First-principles data

Q: What does DFT (LDA) give for a sheet of 2H-NbSe2 (P63/mmc) (3 layers)?
A: The work function is 5.87 eV.
In the lab, NbSe2 (P63/mmc) shows a work function of 5.9 eV.

Task: estimate the DFT-PBE result for a (11-20) slab of nickel nitride (P6322) (9.2 Å thick film).
Answer: work function 4.54 eV

Q: What does DFT-PBE give for a (010) slab of C3Ta2V (Immm) (4.4 Å thick film)?
A: The work function is 3.64 eV.

Task: estimate the DFT-PBEsol result for a (11-20) slab of CGeSi2 (P3m1) (5.2 Å thick film).
Answer: work function 4.67 eV

Task: estimate the optB88-vdW result for the (001) surface of Ca2Sn (Pnma) (14.4 Å film).
Answer: work function 3.26 eV

Q: What does DFT-r2SCAN give for a (010) film of Cu2Al3 (about 9 Å thick ({331} on the underlying cubic axes), with Sn for the outermost Al)?
A: The work function is 4.26 eV.

Task: estimate the PW91 result for a (110) slab of zinc-blende tantalum carbide (5.0 Å thick film).
Answer: work function 4.03 eV
Experimentally, TaC (Fm-3m) has a work function of 4.38 eV.

Task: estimate the DFT-r2SCAN result for a (110) slab of fluorite-type Al2Cu (Fm-3m) (4.1 Å thick film).
Answer: work function 4.54 eV

Q: What does DFT-PBE give for a (10-10)-oriented slab of molybdenum monocarbide (~10 Å thick)?
A: The work function is 4.44 eV.

Task: estimate the DFT-PBEsol result for an antimony-for-selenium substitution (3-fold site) in a sheet of bismuth(III) selenide (dopant: Sb, 16.7%) (remark: doubtful).
Answer: work function 5.17 eV

Task: estimate the DFT-PBEsol result for a (100) slab of HfNZr (Cmmm) (11.2 Å thick film).
Answer: work function 3.56 eV

Q: What does DFT (LDA) give for a (010) slab of nisbite (nickel diantimonide) (15.9 Å thick film)?
A: The work function is 4.63 eV.

Q: What does rev-vdW-DF2 give for a (0001) slab of ordered Zr0.25Ti0.75 (P63/mmc) (7.0 Å thick film)?
A: The work function is 4.58 eV.

Q: What does DFT-PBEsol give for a (0001) slab of hcp iron (7.6 Å thick film) (remark: doubtful)?
A: The work function is 4.71 eV.
In the lab, Fe (β, Im-3m) shows a work function of 4.62 eV (flagged relatively uncertain, photoemission).

Task: estimate the DFT (LDA) result for the (001) surface of TiGeSi (C2/c) (4.4 Å film).
Answer: work function 4.04 eV

Q: What does PBE+D3(BJ) give for a sheet of TaMoS4 (Pm) (2 layers)?
A: The work function is 5.92 eV.

Task: estimate the DFT-PBEsol result for a (110) slab of β-nickel monoaluminide (8.2 Å thick film).
Answer: work function 4.80 eV
When it is measured, the work function is 4.8 eV (single crystal, (110) face).

Task: estimate the DFT-PBE result for the (101) surface of Sc2Co (I4/mcm) (8.4 Å film).
Answer: work function 3.41 eV

Task: estimate the DFT-PBEsol result for a (010) slab of iron diarsenide (Pnnm) (9.0 Å thick film) (remark: doubtful).
Answer: work function 4.97 eV

Task: estimate the DFT-r2SCAN result for a (100) slab of Al2CoNi (P21) (13.7 Å thick film).
Answer: work function 4.61 eV

Task: estimate the DFT (LDA) result for a (11-20) slab of CoNiSi4 (R-3m) (7.5 Å thick film).
Answer: work function 5.17 eV

Q: What does PBE+D3(BJ) give for a sheet of NbWMoS6 (Cm) (2 layers)?
A: The work function is 5.88 eV.

Task: estimate the WC result for the (100) surface of AgIn (C2/m) (9.6 Å film).
Answer: work function 4.16 eV

Task: estimate the DFT-PBEsol result for a (100) slab of Al4Ba (I4/mmm) (9.1 Å thick film).
Answer: work function 3.53 eV